Calculated properties

| formula | space group | case | measured | theory | atomic volume [Å3/atom] |
|---|---|---|---|---|---|
| orthorhombic Zr<sub>5</sub>Al | Cmmm, orthorhombic | - | - | r²SCAN-L | 21.8 |
| MgAgCl3 | P-31m | +1.2% biaxial strain in the (11-20) plane | - | LDA | 20.9 |
| tetragonal Li<sub>2</sub>CaOS | P4/mmm, tetragonal | - | - | PBEsol | 14.2 |
| orthorhombic V<sub>2</sub>MoZn | Immm, orthorhombic | - | - | BEEF-vdW | 14.3 |
| LaFBr2 | P63/mmc | -1.5% uniaxial strain along [11-20] | - | rVV10 | 26.8 |
| monoclinic Ag<sub>3</sub>NbS<sub>2</sub>TeSe | Cm, monoclinic | biaxially strained by -2% in the (001) plane | - | PBEsol | 26.7 |
| monoclinic Cs<sub>2</sub>TlInO<sub>4</sub> | P2/m, monoclinic | - | - | MACE-MPA-0 (machine-learned potential) | 18.4 |
| monoclinic K<sub>2</sub>Li<sub>2</sub>PbO<sub>4</sub> | C2/m, monoclinic | - | - | MACE-MPA-0 (machine-learned potential) | 14.3 |
| triclinic ordered WSe<sub>0.5</sub>STe<sub>0.5</sub> | P1, triclinic | - | - | HSE06+D3(BJ) | 19.0 |
| tetragonal CaRhNiSi<sub>2</sub> | I-4m2, tetragonal | under uniaxial strain of -1.2% in the [110] direction | - | r2SCAN | 15.8 |
| YAlSi2O7 | C2 | - | - | MACE-MPA-0 (machine-learned potential) | 11.3 |
| rhombohedral ordered Cd<sub>0.2</sub>Hg<sub>0.2</sub>Zn<sub>0.6</sub>S | R3m, rhombohedral | - | - | PBEsol | 21.4 |
| orthorhombic BaSbAs | Cmmm, orthorhombic | at 4.5 GPa | - | r2SCAN | 29.6 |
| Zr2SnS6 | P-3m1 | - | - | r²SCAN+rVV10 | 22.9 |
| rhombohedral ordered Sn<sub>0.125</sub>Si<sub>0.875</sub> | R3, rhombohedral | biaxially strained by +1.5% in the (0001) plane | - | SCAN0 | 19.7 |
| tetragonal BiCuSeO | P4/nmm, tetragonal | - | - | PET-OMAD-S (machine-learned potential) | 16.9 |
| tetragonal RbCuC<sub>2</sub> | P4/mmm, tetragonal | - | volume 24.47 Å³/atom (diffraction) | HISS+SOC | 25.2 |
| Zr3V3Au2 | R32 | - | - | PBEsol | 17.1 |
| β-tungsten monoboride | - | under uniaxial strain of +1% in the [001] direction | unstrained WB (I41/amd): volume 10.27 Å³/atom (diffraction) | HSE06 | 10.3 |
| SrHfPt2 | P4/mmm | - | - | PBEsol | 21.0 |
| trigonal HfSnS<sub>4</sub> | P-3m1, trigonal | - | - | LDA | 21.2 |
| tetragonal NaGaSnS<sub>4</sub> | I-4, tetragonal | - | - | r²SCAN+SOC | 26.0 |
| tetragonal Pt<sub>8</sub>Ag | I4/mmm, tetragonal | - | - | EAM (force field) | 15.1 |
| trigonal Li<sub>2</sub>NaTa<sub>3</sub>O<sub>9</sub> | P-3m1, trigonal | - | - | LDA | 12.1 |
| hexagonal ordered W<sub>0.5</sub>Mo<sub>0.5</sub>S<sub>2</sub> | P-6m2, hexagonal | biaxially strained by +3% in the (0001) plane | - | vdW-DF-cx | 18.5 |
| hexagonal chromium disilicide | - | biaxially strained by -1% in the (0001) plane | unstrained CrSi2 (P6422): volume 12.02 Å³/atom (diffraction) | HSE06 | 11.3 |
| tetragonal Ti<sub>4</sub>Ni<sub>4</sub>In<sub>2</sub>BiSb | I-4, tetragonal | biaxially strained by -1% in the (001) plane | - | HSE06 | 17.1 |
| tetragonal ordered Mo<sub>2</sub>Si<sub>0.75</sub>Ge<sub>0.25</sub> | P422, tetragonal | - | - | PBEsol | 14.4 |
| trigonal NiNbTe | P3m1, trigonal | - | - | BEEF-vdW | 18.5 |
| ZnCrF6 | R-3 | -1.2% uniaxial strain along [0001] | - | MACE-MPA-0 (machine-learned potential) | 13.7 |
| rhombohedral Pb<sub>3</sub>Sn<sub>2</sub>Se<sub>5</sub> | R-3m, rhombohedral | - | - | r2SCAN | 28.6 |
| MgZnS2 | Pmn21 | - | - | PBEsol | 21.6 |